According to r2SCAN+DMFT at 600 K with a fixed double counting, paramagnetic, Co2Ni5 (space group C2/m, #12) (double counting: fixed, bands: r2scan, kelvin: 600) has a paramagnet's gap by DMFT of 0.0 eV, a paramagnet's largest lasting local moment along one axis by DMFT of 0.94 μB and a largest instantaneous local moment along one axis by DMFT of 1.62 μB.
According to r2SCAN+rVV10, the (301) surface of Y2SeS2 (space group Pnma) has a surface energy of 0.86 J/m2.
At the DFT (r2SCAN) level, ordered Mg0.25Zn0.75S (space group P-43m, #215) shows a volume of 20.3 Å³/atom.
At the r2SCAN+rVV10 level, a (1 0 -1) slab of NaSrPS4 (space group P21/m, #11) shows a surface energy of 0.35 J/m2.
According to hybrid DFT (HSE06), ErTaO4 (space group P2/c, #13) (remark: 4f levels left out) has a calculated band gap of 5.71 eV.
According to hybrid DFT (HSE06), KPrSiS4 (space group P21, #4) (remark: 4f levels left out) has a calculated least direct gap of 3.72 eV and a calculated band gap with spin-orbit coupling of 3.64 eV.
At the DFT (r2SCAN) level, RbB6 (space group Pm-3m, #221) shows a calculated band gap of 0.00 eV.
According to DFT (r2SCAN), Cu2Ga2Te3Se (space group C2) has an energy of formation of -0.39 eV/atom.
At the hybrid DFT (HSE06) level, TlAgTe (space group Pnma) shows a calculated least direct gap of 1.22 eV, a density of 8.48 g/cm³ and an energy above competing phases of -14 meV/atom.
When YbTaO4 (P2/c) is measured, the saturation moment per atom is 0.249 μB (M' monoclinic, powder, isothermal magnetization up to 14 T). According to DFT (r2SCAN), M'-YbTaO4 (remark: the magnetic order is undecided) has a largest atomic moment of 0.94 μB, a magnetisation of 0.16 T and a lead of parallel spins over the best other order of 0.0 meV per magnetic atom.
According to r2SCAN+DMFT at 600 K with a fixed double counting, Ca2PtSi2 (space group Immm, #71) (double counting: fixed, bands: r2scan, kelvin: 600) has a magnetic ions' share of the states at the poorer edge of the gap by DMFT, taken as 0 if there is no gap or a wide band sets it of 0.00 %.
According to a photovoltaic cell's simulation (drift-diffusion, with HSE06's gap and AMSET on r2SCAN's bands), Ga2SiTe (space group I-42d, #122) has a cell efficiency under the laser at 520 nm of 31.3 %, a fill factor under the laser at 520 nm of 82 %, a short-circuit current per watt under the laser at 520 nm of 417 mA/W and an open-circuit voltage under the laser at 520 nm of 0.91 V.